Computed values

DFT (PBEsol) run on Co (space group Fm-3m), (111) surface, 22.0 Å film finished: N(E) within ~0.2 eV of E_F = 1.083 states/eV per atom, near-E_F spin polarization = -71.75 %, maximum spin magnetic moment on a single atom = 1.703 μ_B
PET-OMAD-S (machine-learned potential) run on BaLaBi (space group Imm2, No. 44), (010) surface plane, 10.4 Å slab finished: surface energy γ = 0.37 J/m2
DFT (PBEsol) run on ordered Na0.5Li0.5MnO2 (space group Pmm2, No. 25) finished: theoretical largest gap near E_F = 0.280 eV, theoretical energy of the lowest unoccupied state relative to the highest occupied state = 0.280 eV
DFT (PBEsol) run on ordered Cd0.75Hg0.25Te (space group P-43m, No. 215) finished: mean atomic volume = 34.2 A^3/atom
GFN1-xTB (tight binding) run on HfSi2N4 (space group Pm, No. 6) finished: mean atomic volume = 12.9 A^3/atom
PBE+D3 run on KCu3S2 (space group C2/m, No. 12) finished: theoretical E_g (direct) = 0.511 eV; vs experimental value: band gap = 1.46 eV (powder, UV-vis absorption)
DFT-LDA run on germanium monosulfide, free-standing 2D crystal finished: electron affinity (EA) = 3.49 eV
r2SCAN meta-GGA run on Ge4SSeTe2 (space group Cm), (010) surface, 10.0 Å film finished: electron affinity (EA) = 4.08 eV
PET-OMat-S (machine-learned potential) run on CoAuSi2 (space group Pmc21), (010) surface, 18.1 Å film finished: surface energy γ = 1.18 J/m2
DFT (PBE) run on 2H-molybdenum diselenide, Sb_Mo defect, 1 out of 8 finished: net spin magnetic moment per cell = 0.976 μ_B, maximum spin magnetic moment on a single atom = 0.232 μ_B
GLLB-SC run on Zr2SnPtS8 (space group C2/m, No. 12) finished: orientationally averaged effective hole mass (harmonic average) = 0.571 m0
MACE-MPA-0+D3(BJ) (machine-learned potential) run on MgZn2O3 (space group Ama2, No. 40) finished: mean atomic volume = 14.8 A^3/atom
DFT (PBE) run on Al3PAs2 (space group P3m1, No. 156), V_P^{0} defect, relative to the pure elements, supercell of 54 atoms (remark: doubtful) finished: E_form = 4.10 eV
r2SCAN meta-GGA run on ordered Sn0.25Ge0.75S1.5Se0.5 (space group P1, No. 1) finished: mean atomic volume = 26.4 A^3/atom
DFT-LDA run on Bi2Te2S (space group R3m, No. 160) finished: conduction-band effective mass = 0.11 m0
DFT (PBEsol) run on α-titanium (space group P6_3/mmc, No. 194), In_Ti defect, 1 out of 36 finished: N(E) within ~0.4 eV of E_F = 1.225 states/eV per atom